Formula & Space group & experiment & Functional & Volume [Å³/atom] \\
\hline
HfZr$_{4}$SnSb$_{3}$ & C2/m & - & r2SCAN & 22.1 \\
Cu2Pd4ThO8 & I4/mmm & - & r2SCAN & 14.8 \\
Li$_{2}$C & C2/m & - & r2SCAN & 9.9 \\
HoPt$_{2}$Ge$_{2}$ & I4/mmm & - & PBE & 18.8 \\
Cu$_{2}$FeI$_{4}$ & I$\bar{4}$2m & - & r2SCAN+rVV10 & 30.4 \\
Cs$_{2}$PtBrCl$_{4}$ & P4/mmm & - & HSEsol & 34.2 \\
cubic HoCu3Fe4O12 & Im-3 & volume = 9.78 Å³/atom (300 K, diffraction) & r2SCAN+U & 9.9 \\
FeRhPtCu & P4mm & - & r2SCAN & 13.4 \\
Fe$_{2}$SiP & Pmn2$_{1}$ & - & r2SCAN & 11.6 \\
PbBiO$_{2}$Br & Cmcm & - & r2SCAN+rVV10 & 20.3 \\
NaScSnS$_{4}$ & Pmma & - & r2SCAN & 23.5 \\
MgSiF$_{6}$ & P312 & - & HSE06 & 10.4 \\
CrNb$_{3}$Se$_{6}$ & P6$_{3}$22 & - & PBE & 20.2 \\
AgPbTe$_{2}$ & R$\bar{3}$m & - & PBE & 29.6 \\
CaHo2O4 & Fd-3m & - & r2SCAN & 15.5 \\
LiTlMgTe$_{2}$ & I$\bar{4}$m2 & - & HSEsol & 28.8 \\
BaMoN$_{2}$ & P4/nmm & - & r2SCAN & 16.6 \\
NaNdFeWO6 & P21 & - & r2SCAN+U & 12.1 \\
LiMnGa$_{4}$ & P4$_{2}$/mmc & - & r2SCAN & 15.9 \\
LuVO$_{3}$ & Pnma & - & r2SCAN+U & 10.9 \\
K$_{2}$S$_{2}$O$_{7}$ & C2 & K2S2O7 (C2/c): volume = 14.95 Å³/atom (diffraction) & HSE06 & 17.2 \\
YIr2P2 & C2 & - & r2SCAN & 17.7 \\
LiVB$_{4}$ & P6/mmm & - & r2SCAN & 8.4 \\
ZrMnFePd5 & I4mm & - & r2SCAN & 15.2 \\